Computed values

According to r2SCAN, KGaSnSe4 (I222) has a V/N of 31.9 Å³/atom. At the r2SCAN+D3 level, zircon-type YAsO4 (I41/amd) shows a V/N of 13.0 Å³/atom. Measurements on it find a volume of 12.40 Å³/atom (diffraction). According to RPBE, cubic Hf1 Rh3 (Pm-3m) has a V/N of 15.7 Å³/atom. When it is measured, the volume is 14.96 Å³/atom (diffraction). According to HSE06, triclinic Fe1 Ge1 H6 O6 (P1) has a V/N of 7.6 Å³/atom. According to r2SCANh, C15 ScAl$_{2}$ has a V/N of 17.9 Å³/atom. According to HSE06+D3, monoclinic As1 K3 Nb2 Se11 (Cc) has a V/N of 25.8 Å³/atom. In experiments on As1 K3 Nb2 Se11 (Cc), the volume is 27.76 Å³/atom (diffraction). According to revTPSS, cubic B6 La1 (Pm-3m) has a V/N of 10.1 Å³/atom. Measurements on it find a volume of 10.26 Å³/atom (diffraction). At the PBEsol level, zinc-blende ZnTe shows a V/N of 27.9 Å³/atom. Measurements on it find a volume of 28.22 Å³/atom (diffraction). According to PET-MAD (a learned potential that was trained on r2SCAN), at its own relaxed structure and not DFT's, witherite (BaCO$_{3}$) has a V/N of 15.2 Å³/atom. Experimentally, it has a volume of 15.22 Å³/atom (diffraction). At the BLYP level, Cs (Fm-3m) shows a V/N of 125.1 Å³/atom. Experiment gives Cs (Im-3m) a volume of 110.45 Å³/atom (5 K, diffraction). At the rVV10 level, orthorhombic H2 O2 Sr1 (Pnma) shows a V/N of 11.8 Å³/atom. According to r2SCAN, cubic Au1 In2 (Fm-3m) has a V/N of 23.6 Å³/atom. Experiment gives it a volume of 22.91 Å³/atom (diffraction).